Simulation summary

Task: estimate the DFT-PBEsol result for ordered Zr₀.₅Ti₀.₅O₂ (#115) (6 GPa) (remark: without LO-TO splitting).
Answer: highest Γ-point phonon frequency 695 cm⁻¹
Measurements on Zr0.5Ti0.5O2 (alloy, Pbcn) at ambient pressure find a highest zone-centre phonon of 799 cm⁻¹ (Raman spectroscopy).

Task: estimate the MACE-MPA-0 (machine-learned potential) result for Li₂NbBiO₆ (#146).
Answer: volume 12 Å^3/atom